DFT results

Measurements on MgO (Fm-3m) find an electron affinity of 1 eV.
Task: estimate the LAK result for a (11-20) slab of h-magnesium oxide (10.5 Å thick).
Answer: EA 2.03 eV

Task: estimate the r2SCAN result for a two-dimensional crystal of HfZrS4.
Answer: EA 5.23 eV

Q: What does PBEsol give for a two-dimensional crystal of Sb2STe2 (remark: doubtful)?
A: The EA is 4.88 eV.

As measured, CdTe (F-43m) has an electron affinity of 4.28 eV.
Q: What does LDA give for the (110) surface of zinc-blende CdTe (F-43m) (7.0 Å film)?
A: The EA is 4.21 eV.

Q: What does revPBE give for a (11-20) slab of Rb2PdC2 (#164) (5.3 Å thick)?
A: The EA is 0.75 eV.

Task: estimate the HSE06 result for a sheet of MoTe2.
Answer: EA 3.77 eV

Task: estimate the PBEsol result for the (11-20) surface of Hg3STe2 (P3m1) (6.7 Å film).
Answer: EA 4.38 eV

Q: What does PBE+D3(BJ) give for a (010) slab of MgZn3O4 (#38) (11.9 Å thick)?
A: The EA is 5.81 eV.